Calculated properties

At the GGA-PBE level, intermetallic Gd₂RhPd₃Sn₂ [Pn3̄m] shows a shear elastic modulus of 21.9 GPa and a Young's modulus of 62 GPa.
According to r²SCAN+U, gallium chromium vanadium oxide (GaCrV₂O₆) [R3] has a formation energy of -2.37 eV/atom.
At the r²SCAN+rVV10 level, thallium gallium telluride (Tl₃GaTe₄) [I4̄2m] shows a bulk modulus of 28 GPa.
At the HSE level, BiCdO2Br [I4mm] shows a calculated min. direct gap of 2.86 eV.
According to r²SCAN, intermetallic NbBe₄Al [Cmmm] has a net magnetization of 0.00 μ_B/atom.
According to r²SCAN, intermetallic LaNi₃In₂ [P6/mmm] has a formation energy of -0.31 eV/atom.
According to r²SCAN+U, BeFe2(SO4)F4 [Amm2] has a largest site-resolved magnetic moment of 3.42 μB, a magnetization of 0.00 T and a ferromagnetic stabilization energy relative to the lowest competing magnetic order of -3 meV per magnetic atom.
At the r²SCAN level, HgGa2GeP4 [I-42m] shows a V/N of 21.2 Å3/atom.
According to G0W0 with spin-orbit coupling, barium metatantalate [P3̄1m] has a calculated band gap of 6.56 eV. As measured, BaTa2O6 (orthorhombic) has a band gap of 4.1 eV.
At the G0W0@r²SCAN level, Ca2Al2SiO7 [P21] shows a calculated smallest vertical QP gap minus fundamental QP gap (G₀W₀ without e–h interaction) of 0.38 eV.
At the r²SCAN+rVV10 level, potassium palladium selenide (K₄PdSe₅) [Pmma] shows a formation energy of -0.98 eV/atom.
At the HSE level, thallium rhodium fluoride (TlRhF₄) [C2/c] shows a calculated band gap of 2.62 eV.
At the r²SCAN level, karelianite (divanadium trioxide) shows a shear elastic modulus of 91 GPa and a Young's modulus of 236 GPa. In the lab, it shows a shear modulus of 81.2 GPa (α-Al2O3 type (trigonal), single crystal, 298 K, Hill average, ultrasonic pulse).
According to mBJ, sodium mercury hafnium fluoride (Na₂HgHfF₈) [I4̄] has a calculated difference between the lowest direct gap and the fundamental band gap in mBJ of 0.05 eV.
According to r²SCAN+rVV10, nickel manganese vanadium oxide (Ni₂Mn₃V₃O₁₂) [R3] has a formation energy of -2.19 eV/atom.
According to HSE, potassium palladium oxide (KPd₂O₃) [R3̄m] has a calculated band gap of 1.82 eV.
According to r²SCAN, Sr2InRuO6 [P21/c] has a degree of spin polarisation of a current flowing in the best direction of 0.0 %, a max. AM spin splitting of 0.00 eV, an average altermagnetic (AM) splitting of opposite-spin bands of 0.000 eV and an E(lowest non-altermagnetic order) − E(lowest altermagnetic order) of -1.5 meV per magnetic atom.
At the r²SCAN+U level, MgFe₃B₈O₁₆ [P4̄] shows a largest site-resolved magnetic moment of 3.43 μB, a magnetization of 0.20 T and a ferromagnetic stabilization energy relative to the lowest competing magnetic order of -11 meV per magnetic atom.
According to GGA-PBE, nickel telluride (Ni₃Te₄) [Fd3̄m] has a calculated band gap of 0.00 eV.
According to r²SCAN+rVV10, bismuth gold telluride (BiAuTe₂) [Pnma] has a formation energy of -0.09 eV/atom.
According to r²SCAN+rVV10, HfOSe [R-3m] has an energy per unit area required to peel a layer from the bulk of 19.9 meV/Å^2.
At the GGA-PBE level, barium yttrium indium selenide (Ba₂YInSe₅) [Cmc2₁] shows a V/N of 30.8 Å3/atom. In the lab, it shows a volume of 29.37 Å³/atom (153 K, diffraction).
According to r²SCAN linear response, mean field, O3-cobalt(IV) oxide has a T_N^MFA (linear response) of 147 K.
At the r²SCAN level, lead technetium oxide (PbTcO₄) [I4₁/a] shows a Fermi-level density of states of 0.11 per eV per atom.